| Crystal | Space group | System | Functional | Atomic volume [Å³/atom] | experiment |
|---|---|---|---|---|---|
| NiAlCu2 | I-4m2 | - | EAM (force field) | 12.9 | - |
| zinc-blende AlP | F-43m | -3% biaxial strain in the (111) plane | PET-OMAD-S (machine-learned potential) | 19.6 | - |
| BaLa2Ag3 | P4/mmm | - | mBEEF | 29.8 | - |
| Hf3Mn2Pd | P4/mmm | - | hybrid DFT (HSE06) | 16.5 | - |
| AgNi | Pm-3m | - | PET-OMat-S (machine-learned potential) | 14.1 | - |
| WPt2 | Cmcm | - | DFT (r2SCAN) | 15.2 | - |
| YbWF6 | Fm-3m | - | hybrid DFT (HSE06) | 19.5 | - |
| Ti2MoRu | P4/mmm | - | TM | 15.0 | - |
| SrMgScPt2 | F222 | - | hybrid DFT (HSE06) | 22.5 | - |
| TiVSi | P4/nmm | +2% uniaxial strain along [100] | N12 | 14.1 | - |
| MgCd3S2Se2 | R3m | - | MACE-MPA-0 (machine-learned potential) | 21.6 | - |
| CaCdOS | P63mc | - | DFT (PBEsol) | 19.1 | - |
| ZrGaSi | P-6m2 | - | hybrid DFT (HSE06) | 17.1 | - |
| orthorhombic ruthenium diboride | - | -1% biaxial strain in the (100) plane | MACE-MPA-0 (machine-learned potential) | 8.8 | unstrained RuB2 (Pmmn): volume = 8.97 Å³/atom (diffraction) |
| Ga2Al3P5 | I-4m2 | - | HISS | 20.2 | - |
| Ni4Zn3Al | I4/mmm | at 2.5 GPa | DFT (PBEsol) | 11.4 | - |
| BaSrAu4O4 | I-4m2 | - | DFT-LDA | 17.4 | - |
| BaCO3 (barium carbonate) | Ama2 | - | DFT (r2SCAN) | 16.0 | BaCO3 (Pnma): volume = 15.23 Å³/atom (298 K, diffraction) |
| Ba2InSbO6 | Fm-3m | - | HISS+SOC | 13.9 | - |
| SrAlGaB2O7 | R3 | -1.5% biaxial strain in the (0001) plane | hybrid DFT (HSE06) | 14.1 | - |
| Cs3YNb2O8 | P-3m1 | - | r2SCAN+D3(BJ) | 20.2 | - |
| SrLaZn3In | P3m1 | - | DFT (PBEsol) | 24.7 | - |
| Cu2HgGeSTe2Se | Cm | - | PET-OMat-S (machine-learned potential) | 25.8 | - |
| Cr2Mn3Al | P4/mmm | at 20 GPa | hybrid DFT (HSE06) | 10.3 | - |
| ScPdAuZn | F-43m | - | mBEEF | 16.5 | - |
| Ca2La4Hf2ON | I4/mmm | - | hybrid DFT (HSE06) | 25.7 | - |
| paraelectric barium aluminate | - | - | r2SCAN+rVV10 | 14.7 | volume = 14.82 Å³/atom (diffraction) |
| cubic boron nitride | - | -0.5% biaxial strain in the (111) plane | DFT-LDA | 5.7 | unstrained BN (F-43m): volume = 5.91 Å³/atom (diffraction) |
| TiAg | P4/mmm | - | r2SCAN+D3(BJ)-ATM | 16.6 | volume = 17.17 Å³/atom (diffraction) |
| TiMoSiGe | Pmm2 | - | hybrid DFT (HSE06) | 15.2 | - |
| In3AlN2P2 | Amm2 | - | PBEsol+D3 | 18.7 | - |
| rutile HfO2 | P42/mnm | +2% biaxial strain in the (001) plane | PET-OMat-S (machine-learned potential) | 13.1 | unstrained HfO2 (P21/c): volume = 11.53 Å³/atom (diffraction) |